First-principles data

formula	symmetry	case	observed	functional	result
rhombohedral NbTaLi₂O₆	R3, no. 146	-	-	PBEsol0	calculated lowest direct band-gap energy E_dir 5.697 eV
GeSi3	R3m	-1% biaxial strain in the (0001) plane	-	DFT (r2SCAN)	ΔE vs. the undeformed cell 2.911 meV/atom; mean in-plane stress σ∥ (positive = tensile) -2.287 GPa
trigonal HgCdS₂	P3m1, no. 156	-	-	rSCAN	V/N 25.7 Å³ per atom
monoclinic Cd₅MgSe₅Te	Cm, no. 8	-	-	DFT (PBEsol)	direction-averaged hole mass mh (harmonic mean) 0.209 m₀
MoSeS	P-3m1	-1.5% uniaxial strain along [11-20]	MoSeS (P3m1): band gap 1.96 eV (film, 1 layer, 13 K, scanning tunnelling spectroscopy)	r2SCAN+D3(BJ)	calculated VBM–CBM gap 0.78 eV
Al3PAsSb	Imm2	-	-	DFT (r2SCAN)	a-axis length 4.085 angstrom; lattice parameter b 4.086 angstrom; cell parameter along the c axis 17.30 angstrom; crystallographic density Dx 3.549 g/cm³; average nearest-neighbour interatomic distance 2.471 angstrom
rhombohedral VTiO₃	R3c, no. 161	+2% biaxial strain parallel to (101̄0)	-	PET-OMat-S+D3(BJ) (machine-learned potential)	V/N 10.9 Å³ per atom
monoclinic ZrO₂	P2₁/c, no. 14	+1.5% strain applied along the [010] axis	-	AM05	electron effective mass m* 1.24 m₀